DFT results

Compound & Space group & System & Method & Result & lab value \\
\hline
Li3Ni4Al3O10 & P2/m, No. 10 & - & r2SCAN+U & volume 8.6 Å³ per atom & - \\
α-Sr2VO4 & I4/mmm, No. 139 & - & r2SCAN+U & density 5.14 g/cm³; energy above competing phases -10 meV/atom & - \\
CaVO2 & R-3m, No. 166 & - & r2SCAN meta-GGA & net moment 0.00 μB per atom & - \\
K2AuBi & Cmcm, No. 63 & - & HSE06 hybrid DFT & calculated band gap 1.42 eV & - \\
CsAuHg & P63/mmc, No. 194 & - & r2SCAN meta-GGA & volume 35.7 Å³ per atom & - \\
FeOsO4 & P312 & - & r2SCAN+U & largest atomic moment 3.92 μB; magnetisation 0.75 T; size of the spin polarisation at Fermi level 100 %; lead of parallel spins over the best other order 9 meV per magnetic atom & - \\
Mg2Ni6BH & Fm-3m, No. 225 & - & DFT (PBEsol) & density 6.68 g/cm³; states at Fermi level 0.08 per eV per atom & - \\
CsSi & C2/c, No. 15 & - & r2SCAN+rVV10 & calculated least direct gap 1.79 eV & - \\
NaMoSi2O6 & P-1, No. 2 & - & r2SCAN meta-GGA & largest atomic moment 1.12 μB; magnetisation 0.21 T & - \\
HgGeTeO6 & P312 & - & r2SCANh & net moment 0.00 μB per atom & - \\
CeTh & P4/nmm, No. 129 & NM calculation & r2SCAN meta-GGA & bulk modulus 45 GPa & - \\
GdCdAl3 & I4mm, No. 107 & - & r2SCAN meta-GGA & density 5.61 g/cm³; energy above competing phases 98 meV/atom; cohesive energy 3.44 eV/atom; states at Fermi level 0.38 per eV per atom & - \\
CaGeF6 & Fm-3m & - & HSE06 hybrid DFT & calculated least direct gap 8.82 eV & - \\
KNaCu2O4 & Pmmn, No. 59 & - & r2SCAN+rVV10 & density 3.64 g/cm³; energy above competing phases 23 meV/atom; cohesive energy 3.87 eV/atom & - \\
KCaBi & P4/nmm, No. 129 & - & HSE06 hybrid DFT & calculated band gap 1.48 eV & - \\
SiAsO3F & Pnma, No. 62 & - & an optimally tuned hybrid (PBE-based, with a spin-orbit correction) & calculated excess of the least direct gap over the band gap, by the optimally tuned hybrid 0.08 eV & - \\
cubic Pb2ScTaO6 & Fm-3m & - & r2SCAN meta-GGA & volume 13.4 Å³ per atom & - \\
BeMnAlO4 & Imma, No. 74 & - & r2SCAN+U & net moment 0.00 μB per atom & - \\
KCuSe & P-6m2, No. 187 & - & HSE06 hybrid DFT & calculated band gap 1.33 eV & - \\
Ba2(SeO3)(SeO4) & P-1, No. 2 & - & r2SCAN meta-GGA & volume 17.5 Å³ per atom & - \\
RbNa5P2 & Immm, No. 71 & - & LAK & energy of formation -0.41 eV per atom & - \\
YMnGa & P4/nmm, No. 129 & - & r2SCAN meta-GGA & energy of formation -0.52 eV per atom & - \\
KSrCoH6 & P63mc & - & DFT (PBE) & energy of formation -0.37 eV per atom & - \\
γ-Na2BeF4 & Pnma, No. 62 & - & HSE06 hybrid DFT & calculated least direct gap 9.26 eV & - \\
BaPtO3 & Pm-3m, No. 221 & - & HSE06 hybrid DFT & energy of formation -1.30 eV per atom & - \\
BaMnFeAs2 & I-4m2, No. 119 & - & r2SCAN meta-GGA & largest atomic moment 3.81 μB; magnetisation 0.10 T; size of the spin polarisation at Fermi level 96 %; lead of parallel spins over the best other order -279 meV per magnetic atom & - \\
Sr2Sc2B2O5(BO3)2 & P-1, No. 2 & - & r2SCAN meta-GGA & energy of formation -3.17 eV per atom & - \\
NbVO4 & I41md, No. 109 & - & HSE06+D3 & volume 10.8 Å³ per atom & - \\
KSb5O12 & Cm, No. 8 & - & r2SCAN meta-GGA & energy of formation -1.47 eV per atom & - \\
Ag2TeBr6 & R-3 & - & HSE06 hybrid DFT & calculated least direct gap 2.98 eV & - \\
CaBiO2Cl & Amm2, No. 38 & - & r2SCAN+rVV10 & density 5.40 g/cm³; cohesive energy 4.59 eV/atom & - \\
LuFe4Ge2 & Pnnm, No. 58 & - & DFT (PBE) & largest atomic moment 1.94 μB; magnetisation 0.00 T; size of the spin polarisation at Fermi level 0.0 %; lead of parallel spins over the best other order -24 meV per magnetic atom & ordered moment 0.44 μB (orthorhombic low-temperature phase, powder, for Fe, neutron diffraction) \\